Calculations on HfSiCSn in Pmm2, no. 25 with PBEsol yield an energy of formation of 0.38 eV/atom.
Calculations on δ-molybdenum mononitride in P6_3mc, no. 186 (ε_[0001] = -1.5%, uniaxial) with PET-OMAD-S (machine-learned potential) yield a volume of 9.8 Å³/atom. In experiments on unstrained MoN (P63mc), the volume is 10.01 Å³/atom (diffraction).
Calculations on Mo3WTe8 in Pmm2, no. 25 with rVV10 yield a lattice constant a of 3.599 Å, a lattice constant b of 14.23 Å, a lattice constant c of 6.233 Å, a density of 7.763 g/cm³ and a mean distance to the nearest neighbour of 2.765 Å.
With PBE, we obtain for HfZrSi2O8 in I-4m2 (+3% uniaxial strain along [001]) an energy relative to the unstrained cell of 9.877 meV/atom and a uniaxial stress, positive in tension of 9.381 GPa.
Calculations on Mn2Y2O3S3 in P-4m2, no. 115 with PBEsol yield an energy of formation of -1.75 eV/atom.
Calculations on Al5P3As2 in Cm, no. 8 with PET-OMat-S (machine-learned potential) yield a bulk modulus of 76 GPa.
Calculations on Ti2BiKO6 in P4/mmm, no. 123 with PBEsol (remark: doubtful) yield a hole mass (harmonic mean over directions) of 1.517 m_e.
Calculations on niobium(IV) oxide (NbO2) in Fm-3m, no. 225 (P = 6 GPa) with LAK yield a volume of 10.4 Å³/atom. In experiments on NbO2 (I41/a) at ambient pressure, the volume is 11.72 Å³/atom (diffraction).
Calculations on rhodium monosilicide (RhSi) in P2_1/c, no. 14 with PBEsol yield a density of states within about 0.2 eV of the Fermi level of 0.097 states/eV per atom.
Calculations on Pd2BaPAs in P4mm, no. 99 (+1.5% shear, axes [001] and [100]) with BLYP yield a density of states within about 0.2 eV of the Fermi level of 0.307 states/eV per atom, an energy relative to the unstrained cell of 0.305 meV/atom and a shear stress of 0.239 GPa.
Calculations on Al2InP2Sb in P3m1, no. 156 with PBE yield a lowest optical phonon at the zone centre (negative if imaginary) of 46.84 cm⁻¹.
Calculations on chalcopyrite zinc germanium diphosphide with PBEsol yield a hole mass (harmonic mean over directions) of 0.185 m_e. In the lab, ZnGeP2 (I-42d) shows a hole mass of 0.5 m_e (chalcopyrite).
Calculations on HfAl2CaO6 in Imm2, no. 44 with GLLB-SC yield a mean electron mass of 1.29 m_e.
With SevenNet-0 (machine-learned potential), we obtain for Sr2ZrPbO6 in I4/m a volume of 14.9 Å³/atom.
With PET-MAD-S 1.6+D3(BJ) (machine-learned potential), we obtain for Ba2PbSnF8 in P4mm a bulk modulus of 40 GPa.
Calculations on MnFeNi6 in P4/mmm (+0.8% biaxial strain in the (001) plane) with LDA yield a density of states within about 0.4 eV of the Fermi level of 1.046 states/eV per atom, a spin polarisation near the Fermi level of -9.73 %, a largest spin moment on one atom of 2.832 μB, an energy relative to the unstrained cell of 1.149 meV/atom and a mean in-plane stress, positive in tension of 2.241 GPa.
Calculations on NbTiGe4 in F222, no. 22 with PBEsol yield a density of states within about 0.2 eV of the Fermi level of 0.357 states/eV per atom.
Calculations on ZrTiN2 in P-6m2, no. 187 with MACE-MPA-0 (machine-learned potential) yield an energy of formation of -1.65 eV/atom.
With PBE+U, we obtain for Mn2PtO6 in P42/mnm a largest spin moment on one atom of 3.440 μB.
Calculations on Li2MgSi2O6 in R-3 with GLLB-SC yield a hole mass (harmonic mean over directions) of 3.616 m_e.
With PBE, we obtain for Ga2CoMn in I4/mmm, no. 139 (under uniaxial strain of -2.25% in the [001] direction, other dimensions fixed) a density of states within about 0.4 eV of the Fermi level of 0.679 states/eV per atom and a largest spin moment on one atom of 2.544 μB.
With MACE-MPA-0 (machine-learned potential), we obtain for TaO2 in Pbca a volume of 10.8 Å³/atom. Experimentally, TaO2 (I41/a) has a volume of 11.31 Å³/atom (diffraction).
Calculations on Ge8SSe7 in Pm, no. 6 ((001) in-plane biaxial strain of +2.4%, no out-of-plane cell relaxation) with LDA yield an energy relative to the unstrained cell of 7.850 meV/atom and a mean in-plane stress, positive in tension of 2.572 GPa.
With WC, we obtain for antifluorite dilithium selenide a volume of 17.5 Å³/atom. Measurements on it find a volume of 18.05 Å³/atom (diffraction).